Calculated properties

Ni, face-centered cubic starting structure / GGA-PBE / C12: 156.7 GPa / C44: 129.5 GPa / largest local spin magnetic moment μ_spin: 0.669 μ_B / Poisson's ratio (Hill): 0.292 / longitudinal acoustic velocity (polycrystalline average): 5.999 km s⁻¹ / v_t (polycrystal): 3.250 km s⁻¹; vs experiment: C12 = 147.3 GPa (fcc), C44 = 118.5 GPa (298 K), ordered moment = 0.6 μB (for Ni, reduced to saturation at 0 K), Poisson's ratio = 0.31 (fcc), longitudinal speed of sound = 5850 m/s, transverse speed of sound = 3080 m/s (fcc)